DFT results

1. strontium niobium oxide SrNb2O4 (Pbcm, no. 57): DFT-HSE06 calculated least direct gap 2.22 eV
2. gadolinium bismuth vanadium oxide GdBiV2O8 (I-4m2, no. 119): DFT-HSE06 calculated least direct gap 4.60 eV, density 5.89 g/cm³, energy above competing phases 2 meV/atom [experiment: GdBiV2O8 (alloy, I41/amd): band gap = 2.6 eV (diffuse reflectance)]
3. CoSbS (P213, no. 198): DFT-HSE06 calculated least direct gap 1.58 eV, calculated band gap with spin-orbit coupling 1.33 eV [experiment: CoSbS (pararammelsbergite type, Pbca): band gap = 0.5 eV (thermal gap, from data above 600 K, resistivity vs temperature)]
4. FeAsS (P21/c): DFT-HSE06 calculated least direct gap 1.66 eV [experiment: band gap = 0.78 eV]
5. yttrium vanadium oxide YV3O9 (P21/m, no. 11): DFT-HSE06 calculated least direct gap 4.17 eV, density 3.97 g/cm³, energy above competing phases 66 meV/atom
6. LaTeI (Pnma, no. 62): DFT-HSE06 calculated least direct gap 2.75 eV
7. ordered Hg0.5Zn0.5Se0.5S0.5 (R3m, no. 160): DFT-HSE06 calculated least direct gap 1.19 eV
8. NbRuSb half-Heusler: DFT-HSE06 calculated least direct gap 2.32 eV, calculated band gap with spin-orbit coupling 0.99 eV, density 9.13 g/cm³, energy above competing phases -222 meV/atom
9. Mg3SeS2 (P-3m1, no. 164): DFT-r2SCAN calculated least direct gap 3.68 eV
10. Ti2Si2O7 (C2/m), no spin: r2SCANh calculated least direct gap 1.51 eV, density 3.67 g/cm³
11. Al2AsP (P-4m2): DFT-HSE06 calculated least direct gap 2.12 eV
12. BaBi2O6 (P-31m): PBE0 calculated least direct gap 3.72 eV, calculated band gap with spin-orbit coupling 3.71 eV, density 6.94 g/cm³, energy above competing phases -11 meV/atom [experiment: optical gap = 1.93 eV (diffuse reflectance), band gap = 2.6 eV (powder, 295 K, diffuse reflectance)]